DFT results

1. trigonal NiPdCo (P3m1, trigonal), (112̄0) face, 5.2 Å thick film: PBEsol net moment 0.97 μB/atom
2. trigonal Ti₂HfN₃ (P3̄m1, trigonal): LDA (remark: doubtful: the k-mesh, or the interpolation on it, may be too coarse) density of states within about 0.4 eV of the Fermi level 0.374 states/eV per atom
3. Si7C (P-43m), neutral C vacancy, 32-atom cell: PBE density of states within about 0.4 eV of the Fermi level 0.258 states/eV per atom
4. monoclinic Au₂PdPt₁₂ (C2/m, monoclinic): PBE density 19.83 g/cm³, mean distance to the nearest neighbour 2.799 Å, lattice constant a 4.862 Å, lattice constant b 8.424 Å, lattice constant c 11.73 Å, β of the conventional cell 97.89 °
5. orthorhombic ordered Hf₀.₅Ti₀.₅Si (Pmc2₁, orthorhombic), (010) face, 15.4 Å thick film: RPBE (remark: doubtful: it includes the strain energy of another functional's geometry) surface energy 2.27 J/m2
6. orthorhombic TiHfN (Cmmm, orthorhombic), (100) face, 10.4 Å thick film: PBEsol work function 3.66 eV
7. trigonal Ta₂Ti (P3̄m1, trigonal), (0001) face, 8.5 Å thick film: PBE density of states within about 0.2 eV of the Fermi level 1.673 states/eV per atom
8. r-BN (R3m), sheet, 3 layers: PBEsol mean electron mass 0.49 m_e
9. In3P2As (P3m1), neutral In-on-P antisite (site 2 of 4), 36-atom cell: LDA mean outward shift of the defect site's first shell of neighbours 0.169 Å, largest shift of a host atom 0.214 Å
10. hexagonal FeNi (P6̄m2, hexagonal), (112̄0) face, 8.6 Å thick film: PBEsol work function 4.39 eV
11. Cu, Mn at a substitutional site (MnCu), 1 out of 27: PET-OMat-S (machine-learned potential) substitution energy 0.38 eV
12. rhombohedral VLiF₃ (R3c, rhombohedral): PBEsol+U net moment 0.60 μB/atom
13. tetragonal Ta₂HfC₃ (I4/mmm, tetragonal), (001) face, 13.5 Å thick film: PBEsol work function 3.70 eV
14. Ga2S3 (R-3c): PET-OMat-S (machine-learned potential) bulk modulus 83 GPa; vs lab value: Ga2S3 (Cc): bulk modulus = 47 GPa (powder, high-pressure X-ray diffraction)
15. monoclinic IrTiSi₂ (P2₁/m, monoclinic): PBE (remark: doubtful: it includes the strain energy of another functional's geometry) energy of formation -0.61 eV/atom
16. triclinic AlGa₂As₃ (P1, triclinic): PBEsol computed widest gap near the Fermi level 0.795 eV, computed gap between filled and empty levels 0.795 eV